{"formula": "Ba₂TiSnO₆ (barium titanium tin oxide)", "sg": "No. 225", "xc": "DFT-HSE06", "calculated E_g^dir [eV]": 4.63, "ρ [g/cm^3]": 6.72, "formation energy ΔE_cp relative to the most competing phases [meV atom⁻¹]": -1}
{"formula": "Li₂MgSnSe₄ (lithium magnesium tin selenide)", "sg": "No. 121", "measured": "Li2MgSnSe4 (orthorhombic diamond-like, Pmn21): band gap = 2.62 eV (powder, 300 K, UV-vis-NIR diffuse reflectance)", "xc": "DFT-HSE06", "calculated E_g^dir [eV]": 2.51, "calculated energy gap including spin-orbit interaction [eV]": 2.38}
{"formula": "SnS (tin sulfide)", "sg": "No. 11", "measured": "SnS (α, orthorhombic): smallest direct gap = 1.3 eV", "xc": "vdW-DF-cx", "calculated E_g^dir [eV]": 0.62}
{"formula": "CI₂Lu₂", "sg": "No. 166", "xc": "DFT-HSE06", "calculated E_g^dir [eV]": 1.77}
{"formula": "MgGa2As2S4", "sg": "P-3m1", "xc": "DFT-HSE06", "calculated E_g^dir [eV]": 1.74}
{"formula": "Tl₂CaS₂ (thallium calcium sulfide)", "sg": "No. 164", "xc": "DFT-r2SCAN", "calculated E_g^dir [eV]": 2.14}
{"formula": "Na2PdCl4", "sg": "C2/m", "xc": "DFT-HSE06", "calculated E_g^dir [eV]": 3.00}
{"formula": "CaCl₃I", "sg": "No. 10", "xc": "DFT-HSE06", "calculated E_g^dir [eV]": 2.93, "calculated energy gap including spin-orbit interaction [eV]": 2.75}
{"formula": "PdGa₂Cl₆ (palladium gallium chloride)", "sg": "No. 225", "xc": "DFT-HSE06", "calculated E_g^dir [eV]": 1.62}
{"formula": "WMoTe₄ (tungsten molybdenum telluride)", "sg": "No. 187", "xc": "DFT-HSE06", "calculated E_g^dir [eV]": 1.31}
{"formula": "BrGeI", "sg": "No. 62", "xc": "DFT-r2SCAN", "calculated E_g^dir [eV]": 2.50}
{"formula": "Na₂SrCdSb₂ (sodium strontium cadmium antimonide)", "sg": "No. 26", "xc": "DFT-HSE06", "calculated E_g^dir [eV]": 0.77}
{"formula": "Pb2SnCl6", "sg": "P21/c", "xc": "r2SCAN+rVV10", "calculated E_g^dir [eV]": 3.78}
{"formula": "Ca3Lu2Ge3O12", "sg": "Ia-3d", "xc": "DFT-HSE06", "calculated E_g^dir [eV]": 5.16}
{"formula": "As₃In₅Te₃", "sg": "No. 25", "xc": "DFT-HSE06", "calculated E_g^dir [eV]": 0.14, "ρ [g/cm^3]": 5.55, "formation energy ΔE_cp relative to the most competing phases [meV atom⁻¹]": 5}
{"formula": "K2HfSe3", "sg": "P-31m", "xc": "DFT-HSE06", "calculated E_g^dir [eV]": 2.85}
{"formula": "NaCdP (sodium cadmium phosphide)", "sg": "No. 194", "xc": "DFT-HSE06", "calculated E_g^dir [eV]": 1.10}
{"formula": "CsGaH₄ (cesium gallium hydride)", "sg": "No. 160", "xc": "DFT-HSE06", "calculated E_g^dir [eV]": 5.98}
{"formula": "Li₂Cu₂TiS₄ (lithium copper titanium sulfide)", "sg": "No. 121", "xc": "DFT-HSE06", "calculated E_g^dir [eV]": 2.91, "ρ [g/cm^3]": 3.05, "formation energy ΔE_cp relative to the most competing phases [meV atom⁻¹]": -1}
{"formula": "Li₂Mg₄O₅ (lithium magnesium oxide)", "sg": "No. 166", "xc": "DFT-HSE06", "calculated E_g^dir [eV]": 5.97, "ρ [g/cm^3]": 3.23, "formation energy ΔE_cp relative to the most competing phases [meV atom⁻¹]": 122}
{"formula": "Cs3PdF5", "sg": "P4/mmm", "xc": "DFT-HSE06", "calculated E_g^dir [eV]": 4.55}
{"formula": "Ge5Te3Br4", "sg": "Imm2", "xc": "DFT-HSE06", "calculated E_g^dir [eV]": 1.47}
{"formula": "KBiO₂ (potassium bismuth oxide)", "sg": "No. 15", "xc": "DFT-HSE06", "calculated E_g^dir [eV]": 2.61}
{"formula": "O₅Te₂Zn", "sg": "No. 60", "xc": "DFT-HSE06", "calculated E_g^dir [eV]": 3.34}
{"formula": "NaBeF3", "sg": "R-3c", "xc": "r2SCAN+rVV10", "calculated E_g^dir [eV]": 8.11}
{"formula": "C₄MgN₄Se₄Zn", "sg": "No. 146", "xc": "DFT-HSE06", "calculated E_g^dir [eV]": 2.87}
{"formula": "CdF₁₂Ge₂K₂", "sg": "No. 160", "xc": "DFT-HSE06", "calculated E_g^dir [eV]": 6.66}
{"formula": "TaReO₆ (tantalum rhenium oxide)", "sg": "No. 146", "xc": "DFT-HSE06", "calculated E_g^dir [eV]": 2.73}
{"formula": "Sb2TeSe2", "sg": "Pm", "xc": "rev-vdW-DF2", "calculated E_g^dir [eV]": 0.58}
{"formula": "FLi₃O₃Si", "sg": "No. 36", "xc": "DFT-r2SCAN", "calculated E_g^dir [eV]": 6.35}
{"formula": "Ce3ThN4Te2", "sg": "P4mm", "xc": "DFT-HSE06", "calculated E_g^dir [eV]": 1.48}
{"formula": "In₂Se₃ (indium selenide)", "sg": "No. 8", "measured": "In2Se3 (phase not stated): smallest direct gap = 1.42 eV (direct)", "xc": "DFT-HSE06", "calculated E_g^dir [eV]": 1.31}